At the MACE-MPA-0 (machine-learned potential) level, SnSc2La2Si (I4mm) shows a cell volume per atom of 27.2 Å³/atom.

According to DFT (r2SCAN), antifluorite dipotassium oxide has a CBM effective mass of 0.40 m₀.

According to hybrid DFT (HSE06), SnO2 (P42/nmc) has a theoretical E_gap of 2.38 eV. In experiments on SnO2 (rutile, P42/mnm), the band gap is 3.8 eV (powder, UV-vis-NIR diffuse reflectance).

According to GFN1-xTB (tight binding), Ti3SiO8 (P2/m) has a CBM effective mass of 1.60 m₀.

At the PET-OMat-S (machine-learned potential) level, D022 TiAl3 (I4/mmm) shows a lowest optical phonon frequency at Γ (imaginary shown as negative) of 202.8 cm-1.

According to rev-vdW-DF2, h-BN (P63/mmc) (+3% uniaxial strain along [11-20]) has a cell volume per atom of 9.2 Å³/atom. Experiment gives unstrained BN (P63/mmc) a volume of 9.04 Å³/atom (diffraction).

According to PET-OMAD-S (machine-learned potential), monoclinic aluminium niobate (+3% biaxial strain parallel to (100)) has a cell volume per atom of 12.2 Å³/atom.

According to MACE-MPA-0 (machine-learned potential), LaAsAl2O6 (R32) (remark: without LO-TO splitting) has a maximum zone-center phonon frequency (no LO-TO splitting) of 725 cm-1.

According to PET-MAD-S 1.6 (machine-learned potential), In2Zn (I4/mcm) has a cell volume per atom of 21.9 Å³/atom.

According to PBE+D3(BJ), 2H-WSe2 (P63/mmc) (-3.6% biaxial strain in the (0001) plane, other dimensions held) (remark: without LO-TO splitting) has a maximum zone-center phonon frequency (no LO-TO splitting) of 315 cm-1. When unstrained WSe2 (P63/mmc) is measured, the highest zone-centre phonon is 310 cm⁻¹ (resonant Raman scattering).

According to DFT (r2SCAN), lithium metaborate (P21/c) ((001) biaxial strain, ε∥ = -1.5%, ε⊥ = 0) has a CBM effective mass of 0.63 m₀.

According to rigid-ion Morse (force field), TiZr6GeO16 (C2) (-1.2% biaxial strain parallel to (001)) has a cell volume per atom of 11.2 Å³/atom.

According to DFT-PBEsol, P-AlTi3C has a lowest optical phonon frequency at Γ (imaginary shown as negative) of 227.1 cm-1.

At the rev-vdW-DF2 level, SnGe3Se4 (Pm) (-1.5% uniaxial strain along [010]) shows a cell volume per atom of 24.5 Å³/atom.

At the WC level, cesium magnesium fluoride (Pm-3m) shows a formation enthalpy of -3.20 eV/atom.

According to DFT-PBE, Ru3TiO8 (P2/m) (-3% biaxial strain parallel to (001)) has a density of states within about 0.4 eV of the Fermi energy of 0.645 states/eV per atom.

According to rev-vdW-DF2, hydrogen chloride (I4mm) (P = 3 GPa) has a directional harmonic mean hole mass ⟨1/mh*⟩⁻¹ of 1.031 m₀.

At the DFT (r2SCAN) level, ordered W0.5Mo0.5 (R3) (-2.4% biaxial strain parallel to (10-10)) shows a density of states within about 0.2 eV of the Fermi energy of 0.454 states/eV per atom, an elastic strain energy of 26.75 meV per atom and a mean in-plane stress (negative in compression) of -10.93 GPa.

At the hybrid DFT (HSE06) level, a two-dimensional structure of ordered W0.5Mo0.5S2 (uniaxial Δa/a0 = +1.5% at fixed transverse dimensions, with a the shortest lattice vector) shows an electron affinity of 4.14 eV.

According to DFT (r2SCAN), ordered FeS0.25Te0.75 (Amm2) has a magnetization M of 1.22 μB per atom.

At the PET-OMAD-S (machine-learned potential) level, Al2AsSb (P3m1) (-2% biaxial strain in the (0001) plane) (remark: without LO-TO splitting) shows a maximum zone-center phonon frequency (no LO-TO splitting) of 354 cm-1.

According to HSE06@PBE, ordered GeS0.5Se1.5 (C2) has a theoretical E_gap of 2.61 eV.

According to PW91, Ge2Sb2Te5 (P1) (P1 order with 44% unlike pairs) (remark: doubtful: it includes the strain energy of another functional's geometry) has an E − E(Cm ordering) of -0.713 meV per atom.

According to DFT (LDA), Zn2CdMgTe4 (Cm) (+0.75% biaxial strain parallel to (001)) has a theoretical smallest direct gap of 1.229 eV.